Computed values

| Formula | Space group | System | Theory | Result | experiment |
|---|---|---|---|---|---|
| tetragonal Na2GeMoN4 | #82 | +1.6% uniaxial strain along [001] | r²SCAN | minimum optical phonon frequency ω_min at the Γ point (imaginary modes negative) 132.6 1/cm; direction-averaged optical dielectric constant 5.203; zero-frequency electronic refractive index (directional average) 2.281; signed birefringence (nε − nω) 0.047 | - |
| Mg2SiO4 | Cmc21 | at 5 GPa | r²SCAN | volume per atom 8.5 Å^3/atom | Mg2SiO4 (Pnma) at ambient pressure: volume = 10.34 Å³/atom (296 K, diffraction) |
| rhombohedral ordered Ga0.8Al0.2P0.2As0.8 | #160 | -2.25% biaxial strain in the (0001) plane | PBEsol | minimum optical phonon frequency ω_min at the Γ point (imaginary modes negative) 44.16 1/cm | - |
| AlB2N3 | Cm | -3% uniaxial strain along [100] | PBE0 | computed energy gap 4.69 eV | - |
| monoclinic ordered Tl2PtSTe0.5Se0.5 | #8 | - | r²SCAN | minimum optical phonon frequency ω_min at the Γ point (imaginary modes negative) 15.93 1/cm | - |
| tetragonal NaBaAgHfSe4 | #82 | - | HSE06 | electron effective mass m* 0.55 m_0 | - |
| cubic ordered Zn0.25Hg0.75S | #215 | - | LDA | computed energy gap 0.00 eV | - |
| rhombohedral NaRb2TlCl6 | #148 | - | r²SCAN | direction-averaged optical dielectric constant 2.854; zero-frequency electronic refractive index (directional average) 1.689 | - |
| tetragonal Ge2Si | #119 | - | vdW-DF-cx | volume per atom 22.6 Å^3/atom | - |
| SrPb3Se4 | Cmmm | - | HSE06 | minimum optical phonon frequency ω_min at the Γ point (imaginary modes negative) 21.60 1/cm | - |
| MgPt2In | I4/mmm | +3% biaxial strain in the (001) plane | optB88-vdW | computed energy gap 0.00 eV | - |
| monoclinic CaMgYWO6 | #8 | - | SevenNet-0 (machine-learned potential) | bulk elastic modulus 138 GPa | - |
| cubic RaZrO3 | #221 | - | PBEsol+U | direction-averaged optical dielectric constant 5.012; zero-frequency electronic refractive index (directional average) 2.239; signed birefringence (nε − nω) 0.000 | - |
| TlPO4 | I-4 | - | WC | volume per atom 16.2 Å^3/atom | TlPO4 (Cmcm): volume = 12.73 Å³/atom (diffraction) |
| cubic MoCu2 | #227 | - | PBEsol | volume per atom 12.4 Å^3/atom | - |
| WFe2Ni | P4/mmm | - | r2SCAN+SOC | D(E) averaged from about 0.2 eV below to about 0.2 eV above EF 0.523 states/eV per atom; maximum atom-resolved spin moment 1.725 μ_B; largest magnitude of the atomic orbital moment μL 0.056 μ_B | - |